Calculated properties

We ran DFT (r2SCAN) on Nb5In [P4/mmm] (+3.6% biaxial strain in the (001) plane, other dimensions held) and found that its electronic density of states near the Fermi level (within about 0.2 eV) is 0.805 states/eV per atom, its ΔE vs. the undeformed cell is 51.75 meV per atom and its half-trace of the in-plane stress tensor (compression negative) is 11.35 GPa. When c-BP ((111) biaxial strain, ε = -2.4%) is calculated with DFT-PBEsol, the calculated E_g^dir is 2.970 eV. In experiments on BP (F-43m), the smallest direct gap is 4.25 eV (film, photo- and electroreflectance). We ran MACE-MPA-0+D3(BJ) (machine-learned potential) on trigonal BaCoAsO₆ [No. 149] and found that its bulk modulus B is 88 GPa. We ran r²SCAN+D3(BJ) on trigonal Al₃GaS₄F₄ [No. 156] and found that its ΔE_f is -2.10 eV per atom. When orthorhombic HfPb₂GeO₈ [No. 71] (at the lattice parameters of HfSn₂GeO₈) is calculated with DSH, the calculated band-gap energy is 3.47 eV. When orthorhombic Pb₂CdS₃ (lead cadmium sulfide) [No. 71] (ε_biax = +4.5% in the (001) plane, all other strains zero) is calculated with hybrid DFT (HSE06), the calculated E_g^dir is 1.771 eV, the ΔE vs. the undeformed cell is 39.52 meV per atom and the half-trace of the in-plane stress tensor (compression negative) is 5.198 GPa. We ran WC on D022-Mn3Ga [I4/mmm] and found that its total magnetic moment per atom is 0.45 μB/atom. Measurements on it find a saturation moment per atom of 0.1 μB (D0_22). When WNiB [Cmcm] (on the lattice of TaNiB) is calculated with BEEF-vdW, the electronic density of states near the Fermi level (within about 0.2 eV) is 0.530 states/eV per atom. We ran DFT-PBEsol on SrPtSn2Si [I4mm] (remark: without LO-TO splitting) and found that its ω_max(Γ) is 363 cm⁻¹. When triclinic BiSbO₄ [No. 1] is calculated with DFT (r2SCAN), the average high-frequency dielectric constant is 5.600 and the directionally averaged long-wavelength refractive index is 2.366. We ran DFT (r2SCAN) on cubic BeCd₃S₄ (beryllium cadmium sulfide) [No. 215] ((001) biaxial strain, ε = +0.5%) and found that its average volume per atom is 22.2 Å3/atom. When Ga2BiPO8 [Cmmm] is calculated with DFT (r2SCAN), the ΔE_f is -1.63 eV per atom.